Calculations on ordered Mg1.75Cd0.25Rh [Imma] (widely separated impurity pair) with DFT-PBEsol yield a density of states within about 0.4 eV of the Fermi energy of 0.443 states/eV per atom and a pair interaction energy (negative = attractive) of 0.007 eV.
With DFT-PBEsol, we obtain for Se incorporated on the F sublattice (Se_F) (site 1 of 3) in Cs3 F6 Y1 [P-1] (1 out of 18) a lattice constant a of 7.193 angstrom, a length of lattice vector b of 6.779 angstrom, a lattice parameter c of 7.241 angstrom, an average nearest-neighbor distance at the doped site of 2.905 angstrom and a relative change in mean atomic volume of 5.048 %.
In experiments on undoped LuVO4 (I41/amd), the band gap is 3.87 eV (luminescence excitation spectra). With DFT-HSE06, we obtain for In incorporated on the Lu sublattice (In_Lu) in zircon-type lutetium orthovanadate (1 out of 6) a calculated largest gap near E_F of 4.625 eV and a calculated energy of the lowest unoccupied state relative to the highest occupied state of 4.625 eV.
With r2SCAN+rVV10, we obtain for a neutral Ni vacancy (site 4 of 4) in RhCoNi4Al6 [Pmm2] (24-atom cell) a density of states within about 0.4 eV of the Fermi energy of 0.386 states/eV per atom, a degree of spin polarisation around E_F of 2.07 % and a maximum site-projected spin moment of 1.050 μB.
Calculations on Co1 Cu3 [P-6m2] with DFT-PBEsol (remark: without LO-TO splitting) yield a highest Γ-point phonon frequency of 274 cm-1.
Calculations on S5 Se3 Ta1 W3 [Pm] with HSE06+D3(BJ) (remark: doubtful: the cell's symmetry or starting geometry may have kept it from a lower structure) yield a density of states within about 0.4 eV of the Fermi energy of 0.161 states/eV per atom.
With r2SCAN+D3(BJ), we obtain for the (10-10) Au7 Cu2 surface [P-62m] (thickness t = 20.0 Å) a density of states within about 0.2 eV of the Fermi energy of 0.259 states/eV per atom.
Calculations on a neutral Sn vacancy (V_Sn) (site 2 of 3) in Ag1 Sn5 [Fmmm] (24-atom cell, Sn-rich growth conditions) with DFT-PBEsol yield an E_form of 0.74 eV.
Calculations on Sr4SSe3 [P2/c] with PET-OMat-S (machine-learned potential) yield a VRH shear modulus G of 28.22 GPa, a Young's modulus (Voigt–Reuss–Hill average) of 69.22 GPa, a Poisson's ratio ν_H in the Hill approximation of 0.227, an isotropic aggregate V_P of 4.345 km/s, a speed of sound (shear waves, polycrystal) of 2.584 km/s and an elastic-constant Debye temperature T_D of 272.8 K.
With DFT-HSE06, we obtain for Al6 Co5 Cu2 Ir1 [Pm] a magnetic moment of 0.62 μ_B/atom.
With DFT-HSE06, we obtain for La2 N2 Ni1 [I4/mmm] (remark: doubtful: the average over energy may be far from the value at the Fermi level itself, and can even change the other way) a density of states within about 0.4 eV of the Fermi energy of 0.166 states/eV per atom.
With r2SCAN+rVV10, we obtain for a neutral Sc vacancy (V_Sc) (13-fold site) in In3 Ni1 Sc4 [P4/mmm] (32 atoms/cell) a density of states within about 0.4 eV of the Fermi energy of 0.559 states/eV per atom, a degree of spin polarisation around E_F of 20.46 % and a maximum site-projected spin moment of 0.499 μB.
Calculations on Li incorporated on the Pt sublattice (Li_Pt) (next to 3 Pt and 3 Te) in Pt2 Te3 [C2/m] (1 out of 12) with vdW-DF-cx (remark: doubtful: it includes the strain energy of another functional's geometry) yield a substitution energy of 0.20 eV.
Calculations on Pt incorporated on the Ir sublattice (Pt_Ir) in Ir2 Ni8 Zn1 [C2/m] (1 out of 6) with HSE03 yield a density of states within about 0.4 eV of the Fermi energy of 0.877 states/eV per atom.
Calculations on S incorporated on the O sublattice (S_O) in As1 F2 O1 Sb1 Sr2 Ti2 [I4mm] (1 out of 4) with DFT-r2SCAN yield a lattice constant a of 4.184 angstrom, a lattice parameter c of 19.77 angstrom, a doped-site bond distance d_avg, averaged over the 4 nearest neighbours of 2.318 angstrom and a relative change in mean atomic volume of 3.169 %.
With DFT (LDA), we obtain for Ti incorporated on the Cd sublattice (Ti_Cd) in chalcopyrite cadmium silicon phosphide (1 out of 10) (remark: doubtful: it includes the strain energy of another functional's geometry) a substitution energy of 0.25 eV.
Calculations on Cd2 Sb2 Yb1 [P-3m1] with DFT-PBEsol yield a density of states within about 0.4 eV of the Fermi energy of 0.057 states/eV per atom.
Calculations on a neutral F vacancy (V_F) in Ca1 Cs2 F6 Mn1 [Fm-3m] (30 atoms/cell) with DD-PBE0 (remark: doubtful: the moment doesn't fit the electron count, so bands are partly filled on this k-mesh) yield a calculated largest gap near E_F of 4.033 eV, a calculated energy of the lowest unoccupied state relative to the highest occupied state of 0.000 eV, a total spin magnetic moment of the cell of 14.5 μB and a maximum site-projected spin moment of 4.520 μB.
With DFT-r2SCAN, we obtain for Bi incorporated on the Mn sublattice (Bi_Mn) in Al1 Fe2 Mn1 [I4/mmm] (1 out of 8) (remark: doubtful: the moment doesn't fit the electron count, so bands are partly filled on this k-mesh) a total spin magnetic moment of the cell of 2.482 μB and a maximum site-projected spin moment of 2.837 μB.
Calculations on the (010) Co1 Fe2 Ni3 surface [Cmmm] (thickness t = 10.4 Å) with r2SCAN+rVV10 yield a surface energy per unit area of 2.90 J m-2.
Calculations on the (001) clinopyroxene SrCoGe2O6 surface (thickness t = 5.3 Å) with HSE12 yield a magnetic moment of 0.30 μ_B/atom.
Calculations on the (100) Al1 Ba1 In1 Pd2 surface [P4/nmm] (thickness t = 9.1 Å) with DFT (LDA) (remark: doubtful: it includes the strain energy of another functional's geometry) yield a surface energy per unit area of 0.93 J m-2.
With HISS, we obtain for the (10-10) B1 Hf4 In2 N1 surface [P-3m1] (thickness t = 11.5 Å) (remark: doubtful: it includes the strain energy of another functional's geometry) a surface energy per unit area of 2.47 J m-2.
With DFT-r2SCAN, we obtain for In substituting for Sn in AgCu2SnSe4 [I-42m] (1 in 4) a lattice constant a of 5.781 angstrom, a lattice parameter c of 11.42 angstrom, a doped-site bond distance d_avg, averaged over the 4 nearest neighbours of 2.599 angstrom and a relative change in mean atomic volume of -0.130 %.
With DFT-r2SCAN, we obtain for the (001) Cr1 Ir4 surface [I4/m] (thickness t = 7.5 Å) a surface energy per unit area of 2.80 J m-2.
Calculations on the (100) surface of TiV6Mn2 [C2/m] (4.4 Å film) with DFT-r2SCAN (remark: doubtful) yield a mean nearest-neighbor separation of 2.583 angstrom, a film thickness measured between the outermost atomic centers of 3.502 angstrom and a minimum nearest-neighbour distance of 2.515 angstrom.
Calculations on C3 Mo8 P1 [P422] with PET-OMat-S (machine-learned potential) (remark: doubtful: the cell and its end members may not have kept one structure) yield a ΔH_mix relative to Mo2P (I4/mcm) and Mo2C (I4/mcm) of 59.51 meV atom⁻¹.
When BaO2 (I4/mmm) is measured, the formation enthalpy is -634 kJ/mol (298 K). With PBEsol+D3, we obtain for barium peroxide [Cmce] (remark: doubtful: it includes the strain energy of another functional's geometry) an E_form of -1.94 eV per atom.
With DFT-r2SCAN, we obtain for the (100) C2 Si1 Ti1 surface [P-4m2] (thickness t = 11.1 Å) a CBM depth below vacuum of 3.84 eV.
With DFT-HSE06, we obtain for Al3 Nb2 Pd1 [P63/mmc] a density of states within about 0.4 eV of the Fermi energy of 0.284 states/eV per atom.
Calculations on the (110) Cl1 K1 O1 Rb2 surface [Cmcm] (thickness t = 15.8 Å) with DFT-HSE06 yield a CBM depth below vacuum of 0.91 eV.
With DFT-PBEsol, we obtain for Pd3 Te2 [Cmcm] an average volume per atom of 19.2 Å³ per atom.